First-principles data

PBE0@PBE predicts that greenockite (CdS) (uniaxially strained by +2% along [11-20]) has a theoretical band gap of 2.80 eV. When unstrained CdS (P63mc) is measured, the band gap is 2.42 eV.
PET-MAD-S 1.6 (machine-learned potential) gives Au3In [Pm-3m] an energy relative to the P-3m1 structure of -63.39 meV/atom.